crystal & symmetry & system & functional & atomic volume [Å^3/atom] & experimental value \\
\hline
Mn$_{2}$Hf$_{3}$Ta$_{2}$O$_{13}$ & C2/m & - & GGA-PBE & 14 & - \\
K2NiF4-type Cs2CdCl4 & I4/mmm & - & r2SCAN+rVV10 & 33 & volume = 33.36 Å³/atom (diffraction) \\
Ba2Eu(BO3)2 & C2/m & - & r²SCAN & 15 & - \\
MgVGe & I4/mmm & - & r²SCAN & 17 & - \\
ScGaCl$_{2}$F$_{4}$ & P1 & spin-unpolarized & r2SCAN+U & 17 & - \\
ScUO$_{4}$ & C2/c & - & r²SCAN & 12 & - \\
gamma-UO$_{2}$(OH)$_{2}$ & - & - & r2SCAN+rVV10 & 13 & UO2(OH)2 (Pbca): volume = 12.59 Å³/atom (diffraction) \\
CoCrI$_{4}$ & P2$_{1}$2$_{1}$2 & - & r2SCAN+U+rVV10 & 32 & - \\
Pb$_{2}$ZnF$_{6}$ & Imm2 & - & HSE06 & 15 & - \\
VMo$_{3}$O$_{6}$ & Pc & - & r²SCAN & 11 & - \\
KBH$_{3}$ & R$\bar{3}$m & - & r²SCAN & 12 & - \\
ZrOS & Pmmn & - & GGA-PBE & 21 & ZrOS (P213): volume = 15.40 Å³/atom (diffraction) \\
Li$_{5}$BiI$_{2}$ & P6$_{3}$mc & - & r2SCAN+rVV10 & 27 & - \\
1T-Nb$_{2}$CS$_{2}$ & P$\bar{3}$m1 & - & r2SCAN+rVV10 & 16 & volume = 15.82 Å³/atom (diffraction) \\
K$_{6}$Si$_{2}$OS$_{6}$ & P2$_{1}$/c & - & r2SCAN+rVV10 & 26 & - \\
La$_{2}$Zn$_{17}$ & R$\bar{3}$m & - & GGA-PBE & 17 & volume = 16.89 Å³/atom (diffraction) \\